First-principles data

Calculations on orthorhombic LiInSeTe (space group I212121) with PBE yield an a of 6.187 angstrom, a b-axis length of 6.378 angstrom, a c of 12.30 angstrom, a density of 4.492 g/cm3, an avg. NN distance r_NN of 2.653 angstrom and a shortest Li–neighbor distance in the first coordination shell of 2.592 angstrom.
Experimentally, unstrained CuRhO2 (R-3m) has a = 3.075, c = 17.165 Å (diffraction). With r2SCAN, we obtain for delafossite CuRhO2 (-1.6% uniaxial strain along [1-100]) an a of 3.056 angstrom, a c of 17.14 angstrom, a density of 7.059 g/cm3, an avg. NN distance r_NN of 1.887 angstrom, a shortest Cu–neighbor distance in the first coordination shell of 1.834 angstrom and a maximum first-shell bond length around copper of 1.834 angstrom.
Calculations on rhombohedral Cd2I3Cl (space group R-3m) (+1.6% biaxial strain in the (0001) plane) with PBE+D3(BJ) yield an a of 8.423 angstrom, a c of 20.03 angstrom, a density of 5.188 g/cm3, an avg. NN distance r_NN of 2.893 angstrom, a shortest I–neighbor distance in the first coordination shell of 2.980 angstrom and a maximum first-shell bond length around iodine of 2.988 angstrom.
In the lab, unstrained YB6 (CaB6 type, Pm-3m) shows a = 4.08 Å. In the lab, unstrained YB6 (Pm-3m) shows a density of 3.7 g/cm³. With r2SCAN, we obtain for cubic yttrium hexaboride (space group Pm-3m) (+0.75% biaxial strain in the (111) plane) an a of 4.098 angstrom, a density of 3.712 g/cm3, an avg. NN distance r_NN of 1.822 angstrom, a shortest Y–neighbor distance in the first coordination shell of 2.973 angstrom, a maximum first-shell bond length around yttrium of 3.026 angstrom and a strain along the (111) plane normal of -0.950 %.
With PBEsol, we obtain for orthorhombic Ba2MnVO6 (space group Pmm2) (+1.5% biaxial strain in the (001) plane) an a of 3.973 angstrom, a b-axis length of 7.836 angstrom, a c of 3.943 angstrom, a density of 6.446 g/cm3, an avg. NN distance r_NN of 2.056 angstrom and a shortest Mn–neighbor distance in the first coordination shell of 1.953 angstrom.
Calculations on tetragonal Ba2FeSnO6 (space group P4/mmm) with PBEsol yield an a of 4.053 angstrom, a c of 7.977 angstrom, a density of 6.910 g/cm3, an avg. NN distance r_NN of 2.126 angstrom, a shortest Sn–neighbor distance in the first coordination shell of 2.026 angstrom and a maximum first-shell bond length around tin of 2.120 angstrom.
As measured, LaIrSi3 (I4mm) has a = 4.278, c = 9.831 Å (BaNiSn3-type tetragonal, 300 K, powder neutron diffraction). With r2SCAN, we obtain for LaIrSi3 (space group I4mm) an a of 4.287 angstrom, a c of 9.872 angstrom, a density of 7.603 g/cm3, an avg. NN distance r_NN of 2.541 angstrom, a shortest Si–neighbor distance in the first coordination shell of 2.386 angstrom and a maximum first-shell bond length around silicon of 2.610 angstrom.
With rVV10, we obtain for Ge2SbAlTe5 (space group P3m1) an a of 4.259 angstrom, a c of 17.07 angstrom, a density of 5.771 g/cm3, an avg. NN distance r_NN of 2.948 angstrom, a shortest Al–neighbor distance in the first coordination shell of 2.833 angstrom and a maximum first-shell bond length around aluminum of 3.007 angstrom.
With LDA, we obtain for monoclinic Hg6S2SeTe3 (space group Cm) (+2% biaxial strain in the (001) plane) an a of 16.49 angstrom, a b-axis length of 4.462 angstrom, a c of 10.17 angstrom, a density of 7.986 g/cm3, an avg. NN distance r_NN of 2.630 angstrom and a shortest Se–neighbor distance in the first coordination shell of 2.642 angstrom.
With PBEsol, we obtain for monoclinic PdPt3SiGe3 (space group Pm) (+0.8% biaxial strain in the (010) plane) an a of 5.738 angstrom, a b-axis length of 3.608 angstrom, a c of 6.144 angstrom, a density of 12.24 g/cm3, an avg. NN distance r_NN of 2.477 angstrom and a shortest Pd–neighbor distance in the first coordination shell of 2.494 angstrom.
Calculations on tetragonal Y2AgGa (space group P4/mmm) (at 1.5 GPa) with PBEsol yield an a of 3.466 angstrom, a c of 7.328 angstrom, a density of 6.704 g/cm3, an avg. NN distance r_NN of 3.051 angstrom, a shortest Ag–neighbor distance in the first coordination shell of 3.078 angstrom and a maximum first-shell bond length around silver of 3.078 angstrom.
With PBE, we obtain for Li2ZrWO6 (space group R3) an a of 5.223 angstrom, a c of 14.03 angstrom, a density of 5.784 g/cm3, an avg. NN distance r_NN of 1.969 angstrom, a shortest Li–neighbor distance in the first coordination shell of 2.019 angstrom and a maximum first-shell bond length around lithium of 2.258 angstrom.
With PBEsol, we obtain for hollandite-type RbRu4O8 (+1.2% biaxial strain in the (001) plane) an a of 9.985 angstrom, a c of 3.128 angstrom, a density of 6.578 g/cm3, an avg. NN distance r_NN of 2.036 angstrom, a shortest Ru–neighbor distance in the first coordination shell of 1.927 angstrom and a maximum first-shell bond length around ruthenium of 2.038 angstrom.
Calculations on orthorhombic BaSrHf2O6 (space group Cmmm) with PBE yield an a of 8.299 angstrom, a b-axis length of 8.345 angstrom, a c of 4.192 angstrom, a density of 7.755 g/cm3 and an avg. NN distance r_NN of 2.231 angstrom.
With PBE, we obtain for tetragonal LaLuAl2O6 (space group P4/mmm) (at 6 GPa) an a of 5.254 angstrom, a c of 3.697 angstrom, a density of 7.547 g/cm3, an avg. NN distance r_NN of 2.004 angstrom, a shortest La–neighbor distance in the first coordination shell of 2.627 angstrom and a maximum first-shell bond length around lanthanum of 2.656 angstrom.
With PBEsol, we obtain for tetragonal HfTiN2 (space group P4/mmm) an a of 3.094 angstrom, a c of 4.366 angstrom, a density of 10.11 g/cm3 and an avg. NN distance r_NN of 2.183 angstrom.
With PBEsol, we obtain for HfZr2TiN2 (space group Amm2) an a of 3.197 angstrom, a b-axis length of 7.618 angstrom, a c of 7.215 angstrom, a density of 8.255 g/cm3 and an avg. NN distance r_NN of 2.165 angstrom.
With PBE, we obtain for tetragonal HfTiS4 (space group P-4m2) (at 4 GPa) an a of 4.261 angstrom, a c of 6.187 angstrom, a density of 5.241 g/cm3, an avg. NN distance r_NN of 2.466 angstrom, a shortest Hf–neighbor distance in the first coordination shell of 2.496 angstrom and a maximum first-shell bond length around hafnium of 2.496 angstrom.
With PBEsol, we obtain for GeSi3O8 (space group P2/m) (+2% biaxial strain in the (001) plane) an a of 4.332 angstrom, a b-axis length of 2.789 angstrom, a c of 8.362 angstrom, a density of 4.682 g/cm3, an avg. NN distance r_NN of 1.810 angstrom and a shortest Ge–neighbor distance in the first coordination shell of 1.860 angstrom.
Calculations on rhombohedral copper antimony diselenide (space group R3m) with PBE yield an a of 4.160 angstrom, a c of 21.46 angstrom, a density of 5.316 g/cm3 and an avg. NN distance r_NN of 2.532 angstrom.
In experiments on unstrained CdSnO3 (perovskite type, Pnma), the density is 7.615 g/cm³ (X-ray cell volume). With PBEsol, we obtain for rhombohedral cadmium metastannate (space group R32) (+2.25% uniaxial strain along [1-100]) an a of 5.658 angstrom, a c of 14.35 angstrom, a density of 7.115 g/cm3, an avg. NN distance r_NN of 2.112 angstrom, a shortest O–neighbor distance in the first coordination shell of 2.061 angstrom and a maximum first-shell bond length around oxygen of 2.213 angstrom.
Calculations on orthorhombic Hf4CN3 (space group Pmmm) (+2.4% uniaxial strain along [001]) with PBE yield an a of 3.206 angstrom, a b-axis length of 4.538 angstrom, a c of 6.618 angstrom, a density of 13.25 g/cm3, an avg. NN distance r_NN of 2.269 angstrom and a shortest Hf–neighbor distance in the first coordination shell of 2.269 angstrom.
In the lab, Ca2InN (Cmcm) shows a = 3.532, b = 20.204, c = 4.969 Å (diffraction, on the paper's own axes). In the lab, Ca2InN (orthorhombic) shows a density of 3.915 g/cm³ (single crystal, 160 K, X-ray density from lattice parameters). Calculations on Ca2InN (space group Cmcm) with PBE yield an a of 3.510 angstrom, a b-axis length of 20.42 angstrom, a c of 5.012 angstrom, a density of 3.864 g/cm3 and an avg. NN distance r_NN of 2.533 angstrom.
Calculations on orthorhombic Ir5Co3Al8 (space group Amm2) (+1% biaxial strain in the (100) plane) with LDA yield an a of 2.902 angstrom, a b-axis length of 5.900 angstrom, a c of 23.46 angstrom, a density of 11.19 g/cm3, an avg. NN distance r_NN of 2.506 angstrom and a shortest Co–neighbor distance in the first coordination shell of 2.446 angstrom.